When Y5ZrN6 [C2/m] is calculated with r²SCAN, the formation energy per atom is -1.98 eV per atom.
We ran r2SCAN+rVV10 on NaHoTe2 [R-3m] and found that its formation energy per atom is -1.56 eV per atom.
We ran the study of adsorption in HSE06 (starting from r2SCAN+rVV10's structures) on the (102) facet of famatinite-type In3GaAs4 and found that its hybrid-DFT (HSE06) adsorption energy for *H is 0.63 eV.
When TiAs2 [Pnnm] is calculated with GGA-PBEsol, the ρ is 6.57 g/cm3, the formation energy with respect to competing phases is -56 meV atom⁻¹ and the density of states at the Fermi level is 0.21 per eV per atom.
We ran r²SCAN on La2Au6Sn [P-3m1] and found that its incompressibility is 96 GPa.
When β-indium(II) selenide is calculated with an optimally tuned hybrid with spin-orbit coupling, the calculated band gap is 1.48 eV. Measurements on it find a band gap of 1.28 eV.
When Y16CuRu15O48 [P-1] is calculated with r²SCAN, the incompressibility is 200 GPa.
We ran r²SCAN on SrNi2Al9 [P6/mmm] and found that its magnetization M is 0.00 μ_B/atom.